First-principles data

triclinic C11H13ClN2O in P-1, +1.5% [100] uniaxial strain by rVV10 → atomic volume 9.5 Å³/atom [lab value: unstrained C11H13ClN2O (P-1): volume 9.93 Å³/atom (296 K, diffraction)]
monoclinic In2B4AsPSb4 in Cm by PBEsol → atomic volume 20.3 Å³/atom
Mg2YPO6 in R3 by PBEsol → atomic volume 10.3 Å³/atom
2H-MoTe2 in P63/mmc, under biaxial strain of -0.75% in the (11-20) plane by LDA → atomic volume 23.8 Å³/atom [lab value: unstrained MoTe2 (P63/mmc): volume 24.96 Å³/atom (diffraction)]